DFT results

GGA-PBEsol run on NaICl₆ (R3̄) (remark: doubtful) finished: density = 2.741 g/cm³, lattice constant a = 6.495 Å, lattice constant c = 18.04 Å
r²SCAN run on In₂ScCu₃O₆ (C2/m) finished: density = 5.757 g/cm³, mean distance to the nearest neighbour = 1.917 Å, lattice constant a = 5.694 Å, lattice constant b = 9.863 Å, lattice constant c = 6.068 Å, β of the conventional cell = 108.2 °
r²SCAN+D3(BJ) run on Sn₃ZrS₄Se₄ (P3m1) finished: density = 4.981 g/cm³, mean distance to the nearest neighbour = 2.592 Å, lattice constant a = 7.507 Å, lattice constant c = 6.089 Å, mean distance from the Zr site to its 6 nearest neighbours = 2.656 Å
r²SCAN run on MgAl2Se4 (I422) finished: density = 3.948 g/cm³, mean distance to the nearest neighbour = 2.494 Å, lattice constant a = 7.337 Å, lattice constant c = 6.158 Å, mean distance from the Mg site to its 8 nearest neighbours = 3.112 Å
r²SCAN run on AlBiTe2 (C2/c) finished: density = 6.490 g/cm³, mean distance to the nearest neighbour = 2.826 Å, lattice constant a = 18.68 Å, lattice constant b = 3.925 Å, lattice constant c = 6.918 Å, β of the conventional cell = 97.74 °
r²SCAN run on AlCd₂NO₂ (Cmc2₁) finished: density = 5.959 g/cm³, mean distance to the nearest neighbour = 1.940 Å, lattice constant a = 10.16 Å, lattice constant b = 5.966 Å, lattice constant c = 5.477 Å, mean distance from the Cd site to its 4 nearest neighbours = 2.233 Å
r²SCAN run on In₅RhLa (P4/mmm) finished: density = 8.008 g/cm³, mean distance to the nearest neighbour = 2.931 Å, lattice constant a = 4.707 Å, lattice constant c = 7.637 Å, mean distance from the Rh site to its 8 nearest neighbours = 2.772 Å; vs measured: a = 4.677 Å (single crystal, single-crystal X-ray diffraction)
r²SCAN run on PdLu (Cmcm) finished: density = 11.21 g/cm³, mean distance to the nearest neighbour = 2.836 Å, lattice constant a = 3.642 Å, lattice constant b = 10.30 Å, lattice constant c = 4.447 Å, mean distance from the Lu site to its 7 nearest neighbours = 2.916 Å
GGA-PBEsol run on Al₃Au₄Hf (P4/mmm) finished: density = 13.02 g/cm³, mean distance to the nearest neighbour = 2.766 Å, lattice constant a = 4.385 Å, lattice constant c = 6.944 Å, mean distance from the Au site to its 13 nearest neighbours = 2.927 Å
r²SCAN run on W2VSi6 (C222) finished: density = 8.285 g/cm³, mean distance to the nearest neighbour = 2.499 Å, lattice constant a = 4.580 Å, lattice constant b = 7.962 Å, lattice constant c = 6.454 Å, mean distance from the W site to its 10 nearest neighbours = 2.612 Å
r²SCAN run on Cd₆SeTe₅ (Pmm2) finished: density = 5.645 g/cm³, mean distance to the nearest neighbour = 2.780 Å, lattice constant a = 4.591 Å, lattice constant b = 13.78 Å, lattice constant c = 6.470 Å, mean distance from the Cd site to its 4 nearest neighbours = 2.810 Å
r²SCAN run on ZnScAsO (P4/nmm) finished: density = 5.388 g/cm³, mean distance to the nearest neighbour = 2.317 Å, lattice constant a = 3.786 Å, lattice constant c = 8.653 Å, mean distance from the Sc site to its 4 nearest neighbours = 2.115 Å